hybrid DFT (HSE06) gives Nb_Ta[0] (next to 4 Au, 4 Nb and 6 Ta) in Ta3Nb2Au (P4/mmm) (24-atom cell) a density of states within about 0.4 eV of the Fermi energy of 0.788 states/eV per atom.
DFT (LDA) predicts that In4Al2P3As3 (R3) has an electron effective mass of 0.05 mₑ.
DFT (r2SCAN) gives Ta2Co2AlSb (I-42d) a ΔE_f of -0.36 eV per atom.
PET-OMAD-S (machine-learned potential) gives a neutral Pt vacancy (next to 4 Mg and 5 Sc) in MgSc3Pt2 (Pmc21) (24-atom cell, from the pure elements) an E_form of 3.13 eV.
DFT (PBEsol) predicts that Mg2Ag3PdZn2 (Fmmm) has a volume per atom of 15.8 A^3/atom.
HSE12 gives a BaIr4Ge6(001) slab (I-42m) (4.5 Å film) a density of states within about 0.2 eV of the Fermi energy of 0.336 states/eV per atom.
OFR2 predicts that Al_Ti in CdI2-type TiTe2 (1 in 9) has a density of states within about 0.4 eV of the Fermi energy of 0.441 states/eV per atom.
DFT (LDA) predicts that RhAg3Zn4 (P4/mmm) has a density of states within about 0.2 eV of the Fermi energy of 0.256 states/eV per atom.
DFT (r2SCAN) gives the (010) surface of Y3GaSe2 (Immm) (8.6 Å film) a density of states within about 0.2 eV of the Fermi energy of 0.342 states/eV per atom.
rVV10 gives HgB2C8N8 (P-3m1) (remark: without LO-TO splitting) an ω_max(Γ) of 2263 cm-1.
WC gives Sr3NBi (Pm-3m) a computed maximum bandgap in the neighbourhood of the Fermi energy of 0.203 eV and a computed E_gap (HOMO-LUMO) of 0.203 eV. As measured, Sr3NBi (Pm-3m) has an optical gap of 0.89 eV (at an unstated temperature, by diffuse reflectance, on a powder).
DFT (r2SCAN) predicts that an IrPdGe(100) slab (P4/nmm) (9.6 Å film) has a density of states within about 0.2 eV of the Fermi energy of 0.599 states/eV per atom.
DFT (r2SCAN) gives V_Zr[0] in LaZr2Ir2 (I4/mmm) (25-atom cell, from the pure elements) an E_form of 3.39 eV.
DFT (PBEsol) gives Al6PAs2Sb3 (Cm) a volume per atom of 25.5 A^3/atom.
EAM (force field) gives a MoCo2Al(110) slab (P4/mmm) (3.8 Å film) a γ_surf of 1.75 J m-2.
WC gives the (110) surface of SrGaTaO5 (C2/c) (10.4 Å film) (remark: doubtful: it includes the strain energy of another functional's geometry) a γ_surf of 0.91 J m-2.
DFT (PBEsol) gives Mg_Zn (4-fold site) in LaZn3In (C2/m) (1 in 18) a density of states within about 0.4 eV of the Fermi energy of 0.480 states/eV per atom.
DFT (PBEsol) gives a Ra2GeO4(001) slab (I4/mmm) (20.0 Å film) an E_vac − E_CBM of 0.97 eV.
DFT (LDA) gives Ca substituting for Pt in PtTe (R-3m) (7.14% Ca) a density of states within about 0.4 eV of the Fermi energy of 0.537 states/eV per atom.
DFT (PBEsol) gives the (001) surface of Co8Au (I4/mmm) (7.1 Å film) a density of states within about 0.2 eV of the Fermi energy of 1.107 states/eV per atom, a spin polarisation near the Fermi level of -74.85 % and a maximum local spin moment of 1.862 μB.
PET-OMat-S (machine-learned potential) predicts that HfTi2Te3 (P-62c) has a volume per atom of 22.3 A^3/atom.
r²SCAN+rVV10 predicts that a NaMgCuF6(11-20) slab (P312) (7.7 Å film) (remark: doubtful: the run may have ended in a false, metastable or unconverged electronic or spin state) has a γ_surf of 0.95 J m-2.
DFT (LDA) gives a MgHgTe2(110) slab (I-42d) (9.1 Å film) an E_vac − E_CBM of 4.10 eV.
PET-MAD-S 1.6 (machine-learned potential) predicts that YLuCl6 (Fm-3m) has a bulk modulus K of 38 GPa.
DFT (PBEsol) predicts that v_Mo[0] (next to 4 Mo and 4 V) in V2Mo3 (R-3m) (35-atom cell, Mo-rich) has an E_form of 3.92 eV.
hybrid DFT (HSE06) gives Pb_Pd (site 3 of 3) in HfPd3Te7Se (P3m1) (1 in 9) a density of states within about 0.4 eV of the Fermi energy of 0.293 states/eV per atom.
DFT (r2SCAN) gives V_Sn[0] in Pd8InSn2 (Immm) (33-atom cell, from the pure elements) an E_form of 3.32 eV.
hybrid DFT (HSE06) predicts that a U2Ir2In(100) slab (P4/mbm) (7.6 Å film) (remark: doubtful: it includes the strain energy of another functional's geometry) has a γ_surf of 1.63 J m-2.
mBEEF predicts that LaY3Si4 (Cm) has a volume per atom of 22.6 A^3/atom.
DFT (PBEsol) predicts that HfAuAl (P-62m) has a bulk modulus K of 152 GPa.
DFT (r2SCAN) predicts that a Ca2LaN2(11-20) slab (R-3m) (5.5 Å film) has a work function φ of 2.26 eV.
PET-OMAD-S (machine-learned potential) gives Ag5Cu2 (C2/m) a volume per atom of 15.1 A^3/atom.